Computed values

At the r2SCAN level, C15 CaPd2 in Fd-3m shows a bulk modulus of 105 GPa. At the HSE06 level, a freestanding sheet of Mo3 S1 Se5 (under an in-plane biaxial strain of +1.5%) (remark: doubtful) shows an ionization potential of 6.00 eV. At the r2SCAN level, ordered Mg0.25Zn0.75Se0.25Te0.75 in P3m1 (at 3 gigapascals) shows a calculated smallest direct gap of 1.133 eV. At the PBEsol+U level, KLaTi2O6 in I-42m (-1% uniaxial strain along [001]) shows a calculated band gap of 2.25 eV. According to MACE-MPA-0 (machine-learned potential), Fe1 Hf1 K1 La1 O6 in F-43m has a volume of 12.8 Å³/atom. At the rev-vdW-DF2 level, Cr1 Se1 Te1 in P3m1 shows a magnetic moment of 0.78 μB/atom. At the PBE level, ordered EuGa0.5Al1.5 in R-3m (biaxially strained by -2.25% in the (0001) plane, cell otherwise fixed) shows a largest spin moment on one atom of 6.700 μB. At the PBE level, TiYAl2O6 in P-3m1 (+4.5% shear strain between [1-100] and [0001]) (remark: doubtful: the average over energy may be far from the value at the Fermi level itself, and can even change the other way) shows a density of states within about 0.2 eV of the Fermi level of 0.264 states/eV per atom. Measurements on LiNbO3 (R3c) find a density of 4.7 g/cm³ (point group 3m, single crystal) and a = 5.151, c = 13.874 Å (293 K, diffraction). At the PBEsol level, rhombohedral LN in R3c shows a density of 4.667 g/cm³, a mean distance to the nearest neighbour of 1.916 Å, a lattice constant a of 5.134 Å, a lattice constant c of 13.82 Å and a mean distance from the Li site to its 6 nearest neighbours of 2.145 Å. According to PBE, Ca1 Fe2 Se4 in Fd-3m (remark: not the ground state) has a density of 4.990 g/cm³, a mean distance to the nearest neighbour of 2.514 Å, a lattice constant a of 10.76 Å and a mean distance from the Fe site to its 6 nearest neighbours of 2.477 Å. According to PET-OMAD-S (machine-learned potential), ordered AlSb0.5As0.5 in P-4m2 has a bulk modulus of 58 GPa. In the lab, unstrained ScN (Fm-3m) shows a band gap of 0.9 eV. At the AM05 level, cubic scandium mononitride (under uniaxial strain of +3% in the [001] direction, other dimensions fixed) shows a calculated band gap of 0.00 eV.